DFT results

| formula | symmetry | system | expt. | theory | result |
|---|---|---|---|---|---|
| SbNi2GaO6 | R3 | - | - | evGW0@r²SCAN | calculated smallest direct gap 3.063 eV |
| 9R Li | - | - | volume 21.06 Å³/atom (20 K, diffraction) | HSE03 | V/N 20.5 Å3/atom |
| FeCoNi14 | Amm2 | - | - | HSE06 | calculated band gap 0.00 eV |
| RbTlHg2Sb2 | P-3m1 | on the lattice of CsTlHg2Sb2 | - | r2SCAN | shear modulus (VRH average) 11.55 GPa; E_VRH 29.56 GPa; C11 59.98 GPa; C12 33.12 GPa; C13 9.25 GPa; C33 20.12 GPa |